{"compound": "orthorhombic W4Ti3", "space_group": "Fmmm, no. 69", "system": "uniaxially strained by -0.8% along [001]", "method": "DFT (PBE)", "density of states within about 0.2 eV of the Fermi level [states/eV per atom]": 1.209, "energy relative to the unstrained cell [meV/atom]": 0.666, "uniaxial stress, positive in tension [GPa]": -1.489}
{"compound": "orthorhombic Co2MoB4", "space_group": "Immm, no. 71", "observed": "volume = 8.34 Å³/atom (diffraction)", "method": "DFT (r2SCAN)", "volume [Å³/atom]": 8.1}
{"compound": "cubic InB3N4", "space_group": "P-43m, no. 215", "method": "revPBE", "mean electron effective mass [m_e]": 0.86}
{"compound": "fluorite CdF2", "space_group": "Fm-3m", "system": "at 1.5 GPa", "observed": "CdF2 (Fm-3m) at ambient pressure: density = 6.33 g/cm³ (298 K); CdF2 (cF12, Fm-3m) at ambient pressure: a = 5.39 Å", "method": "DFT (r2SCAN)", "lattice constant a [Å]": 5.381, "density [g/cm³]": 6.413, "mean distance to the nearest neighbour [Å]": 2.330, "shortest distance from Cd to its first shell of neighbours [Å]": 2.330, "longest distance from Cd to its first shell of neighbours [Å]": 2.330, "change in volume [%]": -1.265}
{"compound": "Hf3ZrC4", "space_group": "Cmmm", "system": "+1.5% uniaxial strain along [100]", "method": "PET-MAD-S 1.6 (machine-learned potential)", "energy relative to the unstrained cell [meV/atom]": 3.350, "uniaxial stress, positive in tension [GPa]": 5.643}
{"compound": "Li4NiHg2Sn", "space_group": "R3m", "system": "-0.8% uniaxial strain along [0001]", "method": "WC", "density of states within about 0.2 eV of the Fermi level [states/eV per atom]": 0.335}
{"compound": "diamond (carbon)", "observed": "volume = 5.67 Å³/atom (diffraction)", "method": "DFT (PBEsol)", "volume [Å³/atom]": 5.6}
{"compound": "hexagonal titanium nitride", "space_group": "P6_3/mmc, no. 194", "observed": "TiN (Fm-3m): volume = 9.51 Å³/atom (diffraction)", "method": "DFT (PBE)", "volume [Å³/atom]": 9.6}
{"compound": "orthorhombic PtCo2Mn3Ge6", "space_group": "Cmmm, no. 65", "method": "DFT (PBEsol)", "volume [Å³/atom]": 14.6}
{"compound": "rhombohedral Co12TbB6", "space_group": "R-3m, no. 166", "observed": "a = 9.454 Å (SrNi12B6 type, 298 K)", "method": "DFT (PBE)", "lattice constant a [Å]": 9.383, "lattice constant c [Å]": 7.400}
{"compound": "Cu2AlGaO4", "space_group": "P-3m1", "method": "DFT (r2SCAN)", "bulk modulus [GPa]": 181}
{"compound": "Co7Pd3", "space_group": "P3m1", "system": "+1% uniaxial strain along [1-100]", "method": "PET-OMat-S (machine-learned potential)", "energy relative to the unstrained cell [meV/atom]": 0.859, "uniaxial stress, positive in tension [GPa]": 2.208}
{"compound": "tetragonal In2Mn3Re3C2", "space_group": "P-4m2, no. 115", "system": "-4.5% (001) biaxial strain, out-of-plane dimension fixed", "method": "DFT (PBEsol)", "remark": "not the ground state", "net magnetic moment [μB/atom]": 0.52}
{"compound": "BiO2", "space_group": "P42/mnm", "method": "DFT (PBEsol)", "lattice constant a [Å]": 5.102, "lattice constant c [Å]": 3.524, "density [g/cm³]": 8.724, "mean distance to the nearest neighbour [Å]": 2.219}
{"compound": "hexagonal tungsten disilicide", "system": "-3% biaxial strain parallel to (0001)", "observed": "unstrained WSi2 (CrSi2 type (C40), P6222): density = 10.12 g/cm³ (X-ray density); unstrained WSi2 (hexagonal, P6222): a = 4.614, c = 6.414 Å", "method": "DFT (PBE)", "lattice constant a [Å]": 4.475, "lattice constant c [Å]": 6.795, "density [g/cm³]": 10.15, "mean distance to the nearest neighbour [Å]": 2.552, "shortest distance from Si to its first shell of neighbours [Å]": 2.542, "longest distance from Si to its first shell of neighbours [Å]": 2.613}
{"compound": "tetragonal diplatinum silicide", "observed": "a = 3.948, c = 5.963 Å (diffraction), density = 16.268 g/cm³ (X-ray)", "method": "DFT (PBEsol)", "lattice constant a [Å]": 3.930, "lattice constant c [Å]": 5.943, "density [g/cm³]": 15.13, "mean distance to the nearest neighbour [Å]": 2.464, "shortest distance from Pt to its first shell of neighbours [Å]": 2.464, "longest distance from Pt to its first shell of neighbours [Å]": 2.972}
{"compound": "KLiTa2O6", "space_group": "R32", "system": "at 2 GPa", "method": "HSE06@PBE", "calculated band gap [eV]": 4.43}
{"compound": "orthorhombic AlTa3C4", "space_group": "Cmmm, no. 65", "method": "MACE-MPA-0 (machine-learned potential)", "volume [Å³/atom]": 10.9}
{"compound": "trigonal EuGeN2", "space_group": "P3m1, no. 156", "system": "uniaxially strained by -1.2% along [1-100]", "method": "DFT (PBEsol)", "mean Fermi velocity [10⁵ m/s]": 0.948, "largest spin moment on one atom [μB]": 6.388, "energy relative to the unstrained cell [meV/atom]": 0.305, "uniaxial stress, positive in tension [GPa]": -0.571}
{"compound": "hexagonal Zr3HfN4", "space_group": "P-6m2, no. 187", "system": "-0.75% biaxial strain parallel to (0001)", "method": "DFT (PBEsol)", "remark": "doubtful: the k-mesh, or the interpolation on it, may be too coarse", "density of states within about 0.2 eV of the Fermi level [states/eV per atom]": 0.288}
{"compound": "trigonal Al4Ti8CN3", "space_group": "P-3m1, no. 164", "system": "-2% biaxial strain parallel to (0001)", "method": "DFT (r2SCAN)", "density of states within about 0.4 eV of the Fermi level [states/eV per atom]": 0.417, "energy relative to the unstrained cell [meV/atom]": 12.02, "mean in-plane stress, positive in tension [GPa]": -7.594}
{"compound": "monoclinic chromium(II,III) fluoride", "space_group": "C2/c, no. 15", "observed": "volume = 12.85 Å³/atom (diffraction)", "method": "DFT (PBEsol)", "volume [Å³/atom]": 12.6}
{"compound": "trigonal Al4TeSeS2", "space_group": "P3m1, no. 156", "method": "PBE+D3(BJ)", "mean electron effective mass [m_e]": 0.47}
{"compound": "monoclinic VTiO4", "space_group": "Cm, no. 8", "method": "DFT (PBE)", "largest spin moment on one atom [μB]": 0.985}